## HgZnS2 [I-42d], at 4.5 GPa
DFT (PBEsol) results
calculated E_g^dir: 0.678 eV

## zircon (O4SiZr), +2% biaxial strain in the (110) plane, other dimensions held
PET-OMat-S+D3(BJ) (machine-learned potential) results
strain energy per atom: 13.40 meV atom⁻¹
average in-plane normal stress (+ tensile, − compressive): 9.337 GPa

## ordered Zn0.2Hg0.8S0.2Te0.8 [Imm2]
DFT (PBEsol) results
volume: 31.1 A^3/atom

## Ga2N2NbTi3 [P3m1]
SG4 results
density of states within about 0.2 eV of the Fermi energy: 0.481 states/eV per atom

## GeSi5 [C2/m]
revTPSS results
calculated energy gap: 0.51 eV

## ordered Cd0.25Zn0.75Se0.75Te0.25 [Cm], -3% uniaxial strain along [001]
hybrid DFT (HSE06) results
volume: 25.7 A^3/atom

## MgCN2 [R-3m], +1% uniaxial strain along [0001]
DFT (r2SCAN) results
volume: 10.9 A^3/atom

## Al2MoRu3 [P4/mmm]
AM05 results
density of states within about 0.2 eV of the Fermi energy: 0.654 states/eV per atom

## Al5GaN6 [P3m1], -2% uniaxial strain along [0001]
DFT (PBEsol) results
volume: 10.5 A^3/atom

## MgS2SeSn2 [Immm]
DFT (r2SCAN) results
density: 4.788 g/cm3
⟨d_NN⟩: 2.777 angstrom
a-axis length: 3.999 angstrom
b-axis lattice constant: 5.738 angstrom
lattice constant c: 12.24 angstrom
average distance from the Sn site to its 6 nearest neighbors: 2.931 angstrom

## CaInMg [P4/nmm], at 1 GPa
DFT (PBEsol) results
calculated energy gap: 0.00 eV

## CGe3Si2 [P3m1], +1% biaxial strain in the (10-10) plane
DFT-LDA results
remark: without LO-TO splitting
highest phonon wavenumber at q = 0 (without LO–TO splitting): 748 cm^-1

## AlN2STi4 [P-6m2], on the lattice of Ti4AlC2S
r²SCAN-L results
density of states within about 0.2 eV of the Fermi energy: 0.559 states/eV per atom

## ordered Mg0.25Cd0.25Hg0.25Zn0.25Se [Pm]
hybrid DFT (HSE06) results
calculated E_g^dir: 1.575 eV

## AlOSr3 [Pm-3m]
SevenNet-l3i5 (machine-learned potential) results
lowest zone-centre optic mode frequency (negative when imaginary): 67.72 cm^-1

## chalcopyrite GeN2Zn
hybrid DFT (HSE06) results
remark: without LO-TO splitting
highest phonon wavenumber at q = 0 (without LO–TO splitting): 788 cm^-1
measured: GeN2Zn (Pna21): highest zone-centre phonon 785.9 cm⁻¹ (single crystal, polarized micro-Raman)